First-principles data

Q: What does PBE give for Al4N3P (space group Pm) (remark: without LO-TO splitting)?
A: The highest Γ-point phonon frequency is 699 cm⁻¹.

Q: What does MACE-MPA-0 (machine-learned potential) give for Nd2ZnTiO6 (space group P4/mmm) (remark: without LO-TO splitting)?
A: The highest Γ-point phonon frequency is 682 cm⁻¹.

Task: estimate the PBEsol result for cubic scandium nitride (remark: without LO-TO splitting).
Answer: highest Γ-point phonon frequency 305 cm⁻¹
When ScN (Fm-3m) is measured, the highest zone-centre phonon is 340.7 cm⁻¹ (film, spectroscopic ellipsometry).

Q: What does MACE-MPA-0 (machine-learned potential) give for VAlAs2Br2 (space group I-4m2, tetragonal) (remark: without LO-TO splitting)?
A: The highest Γ-point phonon frequency is 294 cm⁻¹.

Task: estimate the MACE-MPA-0 (machine-learned potential) result for the lead niobium titanium oxide Pb2NbTiO6 (space group P4mm, tetragonal) (remark: without LO-TO splitting).
Answer: highest Γ-point phonon frequency 602 cm⁻¹

Task: estimate the PBEsol result for MnFe (space group P4/mmm) (+2.4% uniaxial strain along [001], other dimensions held) (remark: doubtful; without LO-TO splitting).
Answer: highest Γ-point phonon frequency 162 cm⁻¹

Task: estimate the r2SCAN result for NbAlN2 (space group P-3m1) (-1.2% biaxial strain in the (0001) plane) (remark: without LO-TO splitting).
Answer: highest Γ-point phonon frequency 736 cm⁻¹

Task: estimate the PBE result for CuPt-ordered GaInSb2 (under biaxial strain of +1.2% in the (0001) plane) (remark: without LO-TO splitting).
Answer: highest Γ-point phonon frequency 190 cm⁻¹

Task: estimate the r2SCAN result for zinc-blende aluminum phosphide (under uniaxial strain of +0.8% in the [110] direction) (remark: without LO-TO splitting).
Answer: highest Γ-point phonon frequency 439 cm⁻¹
When unstrained AlP (F-43m) is measured, the zone-centre TO phonon is 54.6 meV (300 K).

Task: estimate the PBE result for the lithium thallium indium fluoride LiTl2InF6 (space group Fm-3m, cubic) (under uniaxial strain of +2% in the [001] direction) (remark: without LO-TO splitting).
Answer: highest Γ-point phonon frequency 451 cm⁻¹

Q: What does MACE-MPA-0 (machine-learned potential) give for ScNbNi2 intermetallic (space group Pm, monoclinic) (remark: without LO-TO splitting)?
A: The highest Γ-point phonon frequency is 207 cm⁻¹.

Q: What does PET-MAD-S 1.6 (machine-learned potential) give for CsBr2F (space group P4/mmm, tetragonal) (remark: without LO-TO splitting)?
A: The highest Γ-point phonon frequency is 287 cm⁻¹.

Task: estimate the PBEsol result for the lead ruthenium niobium oxide PbRu2NbO6 (space group P4/mmm, tetragonal) (remark: without LO-TO splitting).
Answer: highest Γ-point phonon frequency 734 cm⁻¹

Q: What does PBE give for the lithium mercury phosphide LiHgP (space group F-43m, cubic) (remark: doubtful: the k-mesh, or the interpolation on it, may be too coarse; without LO-TO splitting)?
A: The highest Γ-point phonon frequency is 236 cm⁻¹.

Task: estimate the PET-OMat-S (machine-learned potential) result for Ni3PtGe2Si2 (space group Pm, monoclinic) (remark: without LO-TO splitting).
Answer: highest Γ-point phonon frequency 402 cm⁻¹

Task: estimate the optB88-vdW result for niobium phosphide (NbP) (space group I41md, tetragonal) (remark: without LO-TO splitting).
Answer: highest Γ-point phonon frequency 384 cm⁻¹
In the lab, it shows a highest zone-centre phonon of 389.2 cm⁻¹ (non-centrosymmetric body-centred tetragonal (NbAs type), single crystal, 300 K, polarized micro-Raman).

Task: estimate the MACE-MPA-0+D3(BJ) (machine-learned potential) result for YIn2GaO6 (space group R3) (remark: without LO-TO splitting).
Answer: highest Γ-point phonon frequency 602 cm⁻¹

Task: estimate the rigid-ion Morse (force field) result for the manganese zinc oxide MnZnO2 (space group P3m1, trigonal) (remark: without LO-TO splitting).
Answer: highest Γ-point phonon frequency 606 cm⁻¹

Q: What does PBE give for YScInN3 (space group P3m1) (on the lattice of YScGaN3) (remark: without LO-TO splitting)?
A: The highest Γ-point phonon frequency is 633 cm⁻¹.

Task: estimate the PBEsol result for the indium lithium oxide InLiO (space group P4/mmm, tetragonal) (under biaxial strain of +3% in the (110) plane) (remark: without LO-TO splitting).
Answer: highest Γ-point phonon frequency 400 cm⁻¹

Task: estimate the PBEsol result for the indium aluminum nitride InAl3N4 (space group P3m1, trigonal) (under uniaxial strain of -3.6% in the [0001] direction) (remark: without LO-TO splitting).
Answer: highest Γ-point phonon frequency 824 cm⁻¹

Q: What does revTPSS give for zinc-blende SiGe (space group F-43m, cubic) (under 3 GPa) (remark: without LO-TO splitting)?
A: The highest Γ-point phonon frequency is 423 cm⁻¹.
In experiments on Si0.5Ge0.5 (diamond-type random alloy, Fd-3m), the highest zone-centre phonon is 490 cm⁻¹ (film, 300 K, Raman scattering).

Task: estimate the PET-MAD-S 1.6 (machine-learned potential) result for SnSiC2 (space group P3m1, trigonal) (remark: without LO-TO splitting).
Answer: highest Γ-point phonon frequency 873 cm⁻¹

Q: What does PBEsol give for ZnPbSeTe (space group R3m, rhombohedral) (remark: without LO-TO splitting)?
A: The highest Γ-point phonon frequency is 192 cm⁻¹.

Q: What does PBEsol give for the lead tin titanium oxide Pb2SnTiO6 (space group P4mm, tetragonal) (remark: without LO-TO splitting)?
A: The highest Γ-point phonon frequency is 730 cm⁻¹.

Q: What does SevenNet-0+D3(BJ) (machine-learned potential) give for HZO (HfZrO4) (space group I41/a, tetragonal) (remark: without LO-TO splitting)?
A: The highest Γ-point phonon frequency is 683 cm⁻¹.

Q: What does PET-OMAD-S (machine-learned potential) give for the hafnium zirconium titanium nitride HfZrTiN3 (space group P-6m2, hexagonal) (remark: without LO-TO splitting)?
A: The highest Γ-point phonon frequency is 666 cm⁻¹.

Q: What does PET-OMat-S (machine-learned potential) give for Ni2HgSn intermetallic (space group P6mm, hexagonal) (remark: without LO-TO splitting)?
A: The highest Γ-point phonon frequency is 251 cm⁻¹.

Q: What does r2SCAN give for RbCdSb (space group P4/nmm) (+1.2% biaxial strain in the (001) plane) (remark: without LO-TO splitting)?
A: The highest Γ-point phonon frequency is 135 cm⁻¹.

Task: estimate the LDA result for germanium carbide (GeC) (space group R-3m, rhombohedral) (fixed SiC cell) (remark: without LO-TO splitting).
Answer: highest Γ-point phonon frequency 1060 cm⁻¹

Q: What does PBEsol give for MoRu intermetallic (space group P-6m2, hexagonal) (remark: without LO-TO splitting)?
A: The highest Γ-point phonon frequency is 160 cm⁻¹.

Q: What does PBEsol give for CuAu-type NiPt (under 8 GPa) (remark: without LO-TO splitting)?
A: The highest Γ-point phonon frequency is 277 cm⁻¹.